Formula	Symmetry	Case	Theory	Remark	Result	experiment
CoNi2Zn	P4/mmm	-	r²SCAN+rVV10	doubtful: it relaxed to a cell whose proportions differ from the given one's by over 8%	elastic constant C12 123.6 GPa; elastic constant C13 179.6 GPa; elastic constant C33 220.8 GPa; elastic constant C44 131.7 GPa; largest local spin magnetic moment μ_spin 2.040 Bohr magnetons; orbital moment of the most magnetic element 0.073 Bohr magnetons	-
cubic LaAlO3	Pm-3m	-2% biaxial strain in the (001) plane	DFT (LDA)	-	volume per atom 10.2 Å^3/atom	unstrained LaAlO3 (Pm-3m): volume 11.11 Å³/atom (diffraction)
Co2PtPdNi4	No. 25	-	DFT (PBEsol)	-	N(E) within ~0.2 eV of EF 1.442 states/eV per atom; spin polarization near the Fermi level -74.70 %; largest local spin magnetic moment μ_spin 1.792 Bohr magnetons	-
SrScAgSSe2	No. 63	-	hybrid DFT (HSE06)	-	calculated minimum direct band gap 2.269 eV	-
Ti4Au3	No. 139	-	DFT (PBEsol)	-	volume per atom 16.4 Å^3/atom	-
V2TiWS8	Pmm2	-	rVV10	-	volume per atom 18.5 Å^3/atom	-
Ge5Se4Te	No. 71	-	PET-OMat-S (machine-learned potential)	-	volume per atom 23.6 Å^3/atom	-
Cd2Sn3ZnO6	P4mm	-	r²SCAN+rVV10	-	volume per atom 15.4 Å^3/atom	-
VCrO2	No. 166	spin spiral, turn angle 120°	DFT (PBEsol)	-	net spin moment 0.00 μB/atom	-
WSSe	No. 156	biaxially strained by +1.5% in the (0001) plane, cell otherwise fixed	N12-SX	-	calculated band gap 0.77 eV	WSSe (R3m): optical gap 1.84 eV (film, 1 layer, photoluminescence band centre)
WPdNi2Ge2	No. 99	-	hybrid DFT (HSE06)	-	volume per atom 13.5 Å^3/atom	-
Pb2Cd3SeTe4	I4mm	-	MACE-MPA-0 (machine-learned potential)	-	minimum optical phonon frequency ω_min at the Γ point (imaginary modes negative) -69.48 cm⁻¹	-
Cs2LiLuI6	No. 123	33% unlike-species pairs, P4/mmm ordering	DFT (r2SCAN)	-	volume per atom 44.2 Å^3/atom	-
KZnCoH6	No. 149	at 10 gigapascals	PET-OMat-S (machine-learned potential)	doubtful: it relaxed to a cell whose proportions differ from the given one's by over 8%	volume per atom 8.4 Å^3/atom	-
Ca4FeNi2C5	No. 12	-	hybrid DFT (HSE06)	not the ground state	calculated band gap 0.00 eV	-
CdZn5S6	No. 146	+1.5% uniaxial strain parallel to [11-20]	hybrid DFT (HSE06)	-	lattice parameter a 6.728 Å; c-axis lattice parameter 19.02 Å; ρ 4.178 g/cm^3; average distance from each atom to its closest neighbor 2.366 Å; smallest first-neighbour distance of sulfur 2.338 Å; maximum first-shell bond length around sulfur 2.523 Å	-
COS	R3m	+1% biaxial strain in the (10-10) plane	DFT (LDA)	-	me* 1.28 m_0	-
SrMgZnSi2	I-4m2	-	PET-OMat-S (machine-learned potential)	-	volume per atom 21.0 Å^3/atom	-
Co2PtNi3	No. 156	-	WC	-	formation enthalpy 0.06 eV/atom	-
Nb3SnGe5	C2	-	DFT (r2SCAN)	-	formation enthalpy -0.26 eV/atom	-
Cu2TiTe3	P21/m	on the lattice of Cu2ZrTe3	optPBE-vdW	doubtful: the gap is so narrow that the bands may be crossed or inverted	calculated band gap 0.11 eV	-
CoNiMn2	P-6m2	-	DFT (PBEsol)	doubtful: two programs disagree under PBEsol	N(E) within ~0.2 eV of EF 1.429 states/eV per atom	-
MgSc5Mn3Ni3	Imm2	-	HSE12s	-	net spin moment 1.17 μB/atom	-
LiCrS2	No. 12	at 3 gigapascals	PET-OMat-S (machine-learned potential)	-	volume per atom 15.1 Å^3/atom	LiCrS2 (P-3m1) at ambient pressure: volume 15.57 Å³/atom (diffraction)